{"formula": "Ni4Pd5", "sg": "Immm", "case": "-2% uniaxial deformation along [100]", "xc": "MEAM (force field)", "volume per atom [Å³/atom]": 13.2}
{"formula": "AlAu2Zr", "sg": "Fm-3m", "xc": "r²SCAN", "volume per atom [Å³/atom]": 18.0}
{"formula": "TaW3B4", "sg": "Amm2", "case": "+1% (100) biaxial strain", "xc": "PET-MAD-S 1.6 (machine-learned potential)", "volume per atom [Å³/atom]": 10.7}
{"formula": "Tl2AsGeH", "sg": "P21/m", "xc": "r²SCAN+rVV10", "volume per atom [Å³/atom]": 23.3}
{"formula": "C14H24Sn2", "sg": "C2/m", "xc": "HSE06+D3", "volume per atom [Å³/atom]": 10.9}
{"formula": "3R-MoSe2", "xc": "HSE06+D3", "volume per atom [Å³/atom]": 20.1}
{"formula": "BAl3N2As2", "sg": "Cmm2", "xc": "r²SCAN", "volume per atom [Å³/atom]": 13.7}
{"formula": "PbO2", "sg": "I41/amd", "xc": "GGA-PBEsol", "volume per atom [Å³/atom]": 16.2, "measured": "PbO2 (P42/mnm): volume 13.88 Å³/atom (diffraction)"}
{"formula": "GaPd2Ti2Sb", "sg": "Ama2", "case": "P = 5 GPa", "xc": "r²SCAN", "volume per atom [Å³/atom]": 18.0}
{"formula": "Zn3P2O8", "sg": "Cmce", "xc": "GGA-PBEsol", "volume per atom [Å³/atom]": 11.3, "measured": "Zn3P2O8 (C2/c): volume 12.80 Å³/atom (diffraction)"}
{"formula": "MgPbSnTe3", "sg": "P3m1", "case": "+3% uniaxial strain along [0001]", "xc": "HSE06", "volume per atom [Å³/atom]": 31.3}
{"formula": "hexagonal TaSi2", "case": "-1.5% (0001) biaxial strain", "xc": "GGA-PBEsol", "volume per atom [Å³/atom]": 14.0, "measured": "unstrained TaSi2 (P6422): volume 14.47 Å³/atom (diffraction)"}
{"formula": "Ga3PdAgRhY3", "sg": "P-6", "case": "+0.75% uniaxial deformation along [11-20]", "xc": "r²SCAN+D3(BJ)", "volume per atom [Å³/atom]": 19.5}
{"formula": "SrAsH", "sg": "R3m", "xc": "GGA-PBEsol", "volume per atom [Å³/atom]": 21.4}
{"formula": "CdZnIr4Mg6Si4", "sg": "Cm", "xc": "r²SCAN", "volume per atom [Å³/atom]": 16.4}
{"formula": "Hf2TiWAlN5", "sg": "Imm2", "case": "-1% uniaxial deformation along [010]", "xc": "r²SCAN", "volume per atom [Å³/atom]": 10.2}
{"formula": "Pt4Ca4Si3Ge", "sg": "R3", "xc": "GGA-PBEsol", "volume per atom [Å³/atom]": 21.3}
{"formula": "Sn2CdPbSe4", "sg": "P-1", "xc": "r²SCAN", "volume per atom [Å³/atom]": 26.7}
{"formula": "GaNiCoTa", "sg": "P42/mmc", "xc": "PET-OMat-S (machine-learned potential)", "volume per atom [Å³/atom]": 13.2}
{"formula": "Na2FeC5N6H4O3", "sg": "Pnnm", "xc": "PET-MAD-S 1.6 (machine-learned potential)", "volume per atom [Å³/atom]": 13.2, "measured": "volume 13.42 Å³/atom (11 K, diffraction)"}
{"formula": "K2LiAg3V2O8", "sg": "P-4", "case": "-2% biaxial strain in the (001) plane", "xc": "PET-OMat-S+D3(BJ) (machine-learned potential)", "volume per atom [Å³/atom]": 14.8}
{"formula": "In3Pd2Y", "sg": "P6/mmm", "xc": "GGA-PBEsol", "volume per atom [Å³/atom]": 20.7}
{"formula": "ZrSn2S4Te2", "sg": "P-3m1", "xc": "rev-vdW-DF2", "volume per atom [Å³/atom]": 25.7}
{"formula": "Au4Ti", "sg": "I4/m", "case": "-1.5% uniaxial deformation along [110]", "xc": "GGA-PBEsol", "volume per atom [Å³/atom]": 16.5}